Calculated properties

[r2SCAN] tetragonal Ag6SiSO8 (#141), Ge_Ag (4-fold site), substitution level 1/12: lattice constant a = 6.936 Å, lattice constant c = 18.41 Å, mean distance from the doped site to its 4 nearest neighbours = 2.400 Å, change in volume per atom = 2.026 %
[r2SCAN] InSe2, freestanding sheet: lattice constant a = 3.926 Å, lattice constant b = 7.314 Å, height between the outermost atoms = 8.078 Å
[PBEsol] tetragonal Tb2CoGa8 (#123) (remark: not the ground state): lattice constant a = 4.161 Å, lattice constant c = 10.88 Å [experimental value: a = 4.243, c = 11.043 Å (tetragonal Ho2CoGa8 type, powder XRD)]
[HSE06] orthorhombic K2Ag2TiSe4 (#21), Ca_K, substitution level 1/8: lattice constant a = 6.188 Å, lattice constant b = 13.59 Å, lattice constant c = 6.139 Å, mean distance from the doped site to its 18 nearest neighbours = 3.919 Å, change in volume per atom = -0.313 %
[r2SCAN] chalcopyrite LiAlTe2: lattice constant a = 6.390 Å, lattice constant c = 11.83 Å [experimental value: a = 6.351, c = 11.691 Å]
[HSE06] tetragonal Cs2PoCl2Br4 (#139), Te_Po, substitution level 1/4: lattice constant a = 7.889 Å, lattice constant c = 11.15 Å, mean distance from the doped site to its 6 nearest neighbours = 2.653 Å, change in volume per atom = -0.610 %
[r2SCAN] trigonal CV2 (#164), Fe_V, substitution level 1/18: lattice constant a = 2.873 Å, lattice constant c = 4.465 Å, mean distance from the doped site to its 3 nearest neighbours = 1.952 Å, change in volume per atom = -1.086 %
[r2SCAN] cubic NiGe (#198): lattice constant a = 4.670 Å, density = 8.563 g/cm³, mean distance to the nearest neighbour = 2.425 Å, mean distance from Ge to its 7 nearest neighbours = 2.504 Å
[HSE06+D3] monoclinic InBr3 (#12): lattice constant a = 6.794 Å, lattice constant b = 11.76 Å, lattice constant c = 6.913 Å, density = 4.497 g/cm³, mean distance to the nearest neighbour = 2.689 Å, mean distance from In to its 6 nearest neighbours = 2.689 Å [experimental value: a = 6.646, b = 11.641, c = 6.633 Å (diffraction, on the paper's own axes), density 4.74 g/cm³ (monoclinic)]
[HSE06] hexagonal BeO (#176): lattice constant a = 6.380 Å, lattice constant c = 2.742 Å
[r2SCAN] orthorhombic La2ScPd4Sb3 (#21): lattice constant a = 6.330 Å, lattice constant b = 6.331 Å, lattice constant c = 11.33 Å
[r2SCAN] MoSi2-type Au2Al (I4/mmm), Hg substituting for Al, 1 in 9: lattice constant a = 3.356 Å, lattice constant c = 8.905 Å, mean distance from the doped site to its 14 nearest neighbours = 3.019 Å, change in volume per atom = 2.074 %